2H-NbSe2, +1.5% equibiaxial strain in (0001) by LDA → mean atomic volume 21.7 A^3/atom [experiment: unstrained NbSe2 (P63/mmc): volume = 21.44 Å³/atom (diffraction)]
Zn3Al (I4/mmm, no. 139) by r²SCAN+rVV10 → mean atomic volume 14.7 A^3/atom